Computed values

Crystal & Symmetry & System & expt. & Method & Remark & Result \\
\hline
rock salt ScS & - & +1.5% biaxial strain in (110), no Poisson relaxation & - & PET-OMAD-S (machine-learned potential) & - & lowest optical phonon at the zone centre (negative if imaginary) 305.1 cm⁻¹ \\
Al4TeSeS2 & - & sheet & - & DFT (LDA) & doubtful & electron affinity 4.17 eV \\
lutetium niobium oxide LuNbO$_{4}$ & P-4m2, No. 115 & - & - & HSE03 & - & theoretical band gap 2.72 eV \\
CuIn5S4Se4 & Cmm2 & - & - & PET-OMat-S+D3(BJ) (machine-learned potential) & - & lowest optical phonon at the zone centre (negative if imaginary) 38.35 cm⁻¹ \\
AlNO$_{4}$ & P3$_{2}$21, No. 154 & - & - & DFT-PBE & - & volume 10.3 Å³ per atom \\
Co2GaAl & P4/mmm & +2% biaxial strain in the (110) plane & - & LAK & - & volume 12.1 Å³ per atom \\
SiO$_{2}$ & P6$_{3}$22, No. 182 & (11-20) biaxial strain, ε = +0.75% & - & DFT-PBE & - & strain normal to the (11-20) plane -0.125 % \\
Zr$_{2}$Sn$_{3}$Al$_{3}$ intermetallic & P-4m2, No. 115 & - & - & DFT-PBE & - & density 6.208 g/cm³; mean distance to the nearest neighbour 3.039 Å; lattice constant a 4.306 Å; lattice constant c 8.937 Å; mean distance from the Sn site to its 12 nearest neighbours 3.098 Å \\
Cd$_{3}$Y$_{2}$Al$_{3}$ intermetallic & P-6m2, No. 187 & - & - & DFT (LDA) & doubtful: it includes the strain energy of another functional's geometry & formation energy 0.04 eV per atom \\
Mg$_{2}$GeTiO$_{6}$ & Cc, No. 9 & in the Mg$_{2}$GeSiO$_{6}$ lattice & - & DFT-r2SCAN & doubtful & mean electron effective mass 5.45 electron masses \\
cobalt nickel silicide CoNi$_{3}$Si$_{4}$ & R3, No. 146 & - & - & WC & - & density of states within about 0.2 eV of the Fermi level 0.275 states/eV per atom \\
cinnabar-type HgSe & P3121 & - & HgSe (F-43m): volume 28.07 Å³/atom (diffraction) & DFT (LDA) & - & volume 24.2 Å³ per atom \\